First-principles data

Zn4CdS2Se3 (Imm2, orthorhombic) by r²SCAN0 → atomic volume 22.5 Å³/atom
strontium peroxide (Pnma, orthorhombic), (001) biaxial strain, ε = -0.8% by r²SCAN → atomic volume 17.4 Å³/atom; vs experiment: unstrained SrO2 (I4/mmm): volume 13.76 Å³/atom (diffraction)
NiCo3Ir (Imm2, orthorhombic), (010) biaxial strain, ε = -2% by PET-OMat-S (machine-learned potential) → atomic volume 11.4 Å³/atom
FeRh2Al (P4/mmm) by r²SCAN+rVV10 → atomic volume 13.2 Å³/atom